formula	space group	case	experiment	theory	result
Pb2NbZrO6	P4/mmm	-	-	GGA-PBE	lattice parameter a 4.136 angstrom; cell length c 8.280 angstrom; D_calc 8.142 g/cc; average distance from each atom to its closest neighbor 2.223 angstrom; shortest bond length from Pb to its first coordination sphere 2.922 angstrom; longest Pb bond length in the first coordination shell 2.930 angstrom
MgAgAs-type ScAuSn	-	-	a = 6.419 Å (X-ray diffraction)	GGA-PBE	lattice parameter a 6.512 angstrom; D_calc 8.675 g/cc; average distance from each atom to its closest neighbor 2.820 angstrom
tetragonal Ba₂VNbO₆	No. 123	+1.5% uniaxial strain along [001]	-	GGA-PBEsol	lattice parameter a 4.005 angstrom; cell length c 8.148 angstrom; D_calc 6.536 g/cc; average distance from each atom to its closest neighbor 2.157 angstrom; shortest bond length from V to its first coordination sphere 2.003 angstrom; longest V bond length in the first coordination shell 2.067 angstrom
rhombohedral NaLiClBr	No. 160	at 0.5 GPa	-	GGA-PBE	lattice parameter a 3.924 angstrom; cell length c 19.44 angstrom; D_calc 2.792 g/cc; average distance from each atom to its closest neighbor 2.725 angstrom; shortest bond length from Na to its first coordination sphere 2.801 angstrom; longest Na bond length in the first coordination shell 2.936 angstrom